Within DFT (PBE), GaCo4Fe3 in #229 is found to have a calculated density of 8.42 g/cm^3, an E_compound − E_competing phases of 23 meV per atom, a cohesive energy per atom of 4.80 eV per atom and a D(E_F) of 0.44 per eV per atom. CaLiP7 in #19 was studied in r²SCANh, where its volume equals 24.1 Å³/atom. Within r²SCAN+rVV10, Sc4MnS5 in #87 is found to have a total magnetic moment per atom of 0.00 Bohr magnetons per atom. Within DFT (r2SCAN), ScCoIn2 in Cmcm (no spin) is found to have a G-modulus of 30 GPa and an elastic modulus of 80 GPa. Within r²SCAN+rVV10, AlLiK2P2 in #72 is found to have a total magnetic moment per atom of 0.00 Bohr magnetons per atom. Within DFT (PBE), RhLa in #63 is found to have a total magnetic moment per atom of 0.00 Bohr magnetons per atom. Pt2PaGd in #11 was studied in DFT (r2SCAN), where its calculated density equals 14.26 g/cm^3, its E_compound − E_competing phases equals -16 meV per atom, its cohesive energy per atom equals 6.59 eV per atom and its D(E_F) equals 0.91 per eV per atom. Within r²SCAN+U, cubic perovskite strontium ferrate(IV) in #221 is found to have a largest local moment of 3.50 μ_B, a μ_0M_s of 0.82 T, a magnitude of the spin polarization at the Fermi level of 97 % and an energy change from FM to the most stable non-FM ordering of 28 meV per magnetic atom. In the lab, it shows an ordered moment of 2.7 μB (cubic perovskite, for Fe, spiral order, near-stoichiometric oxygen) and a saturation moment per atom of 0.7 μB (in a saturating field, 4 K, pulsed-field magnetization along [111]). Within r²SCAN+U, ZrVF6 in R-3 is found to have a largest local moment of 2.26 μ_B, a μ_0M_s of 0.00 T and an energy change from FM to the most stable non-FM ordering of -3.2 meV per magnetic atom. Within hybrid DFT (HSE06), PbGeO3 in Pm-3m is found to have a theoretical E_g of 0.82 eV. Experimentally, PbGeO3 (phase not stated) has an optical gap of 3.94 eV (powder, nanostructure, flower-like microstructures of nanorods 100-300 nm wide, optical absorption edge). AgNaBr2 in #166 was studied in DFT (r2SCAN), where its compression modulus equals 31 GPa. Within r²SCAN+U+rVV10 fit to orders, thallium cobalt trichloride in #62 (transition: Néel) is found to have a Curie-Weiss temperature from energy mapping of -357 K, a spin-wave bandwidth from exchange constants fitted to magnetic orderings of 52 meV and a magnon velocity from energy mapping of 22.2 km/s. CrB-type YGe in #63 was studied in DFT (r2SCAN), where its volume equals 22.7 Å³/atom. Li2CaC2O6 in #148 was studied in r²SCAN+rVV10, where its formation energy equals -2.21 eV per atom. Fe7Rh9 in Pm-3m was studied in DFT (r2SCAN), where its formation energy equals -0.17 eV per atom. Within hybrid DFT (HSE06), zirconium(II) iodide in #31 is found to have a theoretical E_g of 0.67 eV. In the lab, ZrI2 (Pmn21) shows a band gap of 0.1 eV (β (WTe2 type), approximate, electrical).